DFT results

According to DFT-PBE, Sc3InN [P4/mmm] (under -0.5% of biaxial strain in the (001) plane) has a N(E) within ~0.4 eV of E$_{F}$ of 0.459 states/eV per atom.
According to PET-OMAD-S (machine-learned potential), Sc$_{2}$YInAl$_{2}$N$_{6}$ [#1] has a Voigt–Reuss–Hill shear modulus of 52.21 GPa, a Hill Young's modulus E$_{H}$ of 139.9 GPa, a frequency of the highest optical mode at Γ in the computed cell of 704.9 cm^-1 and an excess enthalpy over a mechanical mixture of Cc ScInAlN$_{3}$ and Cc ScYAlN$_{3}$ of 5.908 meV atom⁻¹.
According to DFT-PBEsol, a Ta$_{Hf}$ center in Hf$_{2}$CO [#166] (1 of 14 replaced) has a substitution energy of 1.32 eV.
In the lab, bulk KF (Fm-3m) shows a band gap of 10.8 eV. According to HSE06@PBE, a (001)-oriented rock salt potassium fluoride surface (t$_{film}$ = 16.3 Å) has a theoretical minimum direct band gap of 7.114 eV.
According to SevenNet-0 (machine-learned potential), Al$_{8}$P$_{7}$Sb [#8] has a transverse elastic wave velocity in the polycrystal of 3.509 km/s and an elastic Debye temperature θ$_{D}$ of 419.8 K.
According to DFT (LDA), the (110) surface of NiSi2 [Fm-3m] (9.6 Å film) (remark: doubtful) has a N(E) within ~0.2 eV of E$_{F}$ of 0.336 states/eV per atom.
According to r2SCAN+D3(BJ), CsKNa$_{2}$Se$_{2}$ [#115] has an atomic volume of 35.4 Å³ per atom.
According to DFT-PBE, a neutral V$_{Ba}$ center in double perovskite Ba$_{2}$NaOsO$_{6}$ (30-atom simulation cell) has a total magnetic moment per cell of 0.000 μB and a maximum site-projected spin moment of 0.000 μB.
In the lab, the (110) surface of NiAl (Pm-3m) shows a work function of 4.8 eV (single crystal, (110) face). According to DFT-PBE, a (110)-oriented B2 nickel monoaluminide surface (t$_{film}$ = 4.0 Å) has a workfunction of 4.56 eV.
At the DFT-r2SCAN level, PbSiGe$_{2}$ [#156] shows a total density of states (TDOS) at E$_{F}$ of 0.093 states/eV per atom.
According to DFT-PBE, a (001)-oriented orthorhombic chromium monoboride surface (t$_{film}$ = 8.7 Å) (remark: doubtful) has a surface energy per unit area of 3.98 J/m².
At the DFT-PBE level, MgZnRh4O8 [F-43m] shows a D$_{calc}$ of 6.525 g/cm^3, a mean distance to the closest neighbouring atom of 2.038 Å, a lattice parameter along the a axis of 8.620 Å, an average bond length from Zn to its 4 closest atoms of 2.029 Å and an average bond length from Mg to its 4 closest atoms of 2.024 Å.
At the DFT-r2SCAN level, an Al$_{Fe}$ center in CaMgFeH$_{6}$ [#216] (1 of 4 replaced) (remark: doubtful) shows a total magnetic moment per cell of 0.925 μB.
At the DFT-PBEsol level, the (010) surface of WMo [Cmmm] (8.9 Å film) shows a surface energy per unit area of 3.36 J/m².
According to DFT-PBE, a (11-20)-oriented CdZnTe$_{2}$ surface [#160] (t$_{film}$ = 4.5 Å) has a mean distance to the closest neighbouring atom of 2.645 Å, a film thickness (nucleus to nucleus) of 2.929 Å and a minimum interatomic distance of 2.591 Å.
According to PBE+D3, a sheet of SnSSe [P3m1] (3 layers) has a cleavage energy of 0.32 J/m².
According to PET-OMAD-S+D3(BJ) (machine-learned potential), Sn$_{4}$S$_{7}$Se [#156] has a heat of formation of -0.56 eV atom⁻¹.
According to DFT-PBE, BiSb$_{3}$Sn$_{4}$O$_{14}$ [#166] (remark: doubtful: the cell and its end members may not have kept one structure) has an excess enthalpy over a mechanical mixture of Fd-3m Bi$_{2}$Sn$_{2}$O$_{7}$ and Fd-3m Sb$_{2}$Sn$_{2}$O$_{7}$ of -0.909 meV atom⁻¹.
According to DFT-PBEsol, a Si$_{Al}$ center (4-fold site) in LaAuAl$_{3}$ [#107] (1 of 15 replaced) has a substitution energy of 0.12 eV.
According to PET-OMat-S (machine-learned potential), ReMo$_{3}$S$_{5}$Se$_{3}$ [#6] (remark: doubtful: it includes the strain energy of another functional's geometry) has a heat of formation of -0.65 eV atom⁻¹.
According to PBE+D3(BJ), HfSnSe$_{4}$ [#12] has an atomic volume of 25.2 Å³ per atom.
At the DFT-PBE level, a neutral V$_{C}$ center in Hf$_{4}$CN$_{3}$ [#221] (32 atoms per supercell, pure elements as reference) (remark: doubtful) shows an energy of formation of 1.83 eV.
At the DFT-PBE level, a (110)-oriented Li$_{2}$Au$_{5}$ surface [#12] (t$_{film}$ = 8.0 Å) (remark: doubtful) shows a N(E) within ~0.2 eV of E$_{F}$ of 0.272 states/eV per atom.
According to DFT-HSE06, a (11-20)-oriented bismuth antimonide surface [#160] (t$_{film}$ = 6.7 Å) (remark: doubtful: the step to a band edge, which was taken from another method's bands, may not hold here) has an ionization energy of 4.70 eV.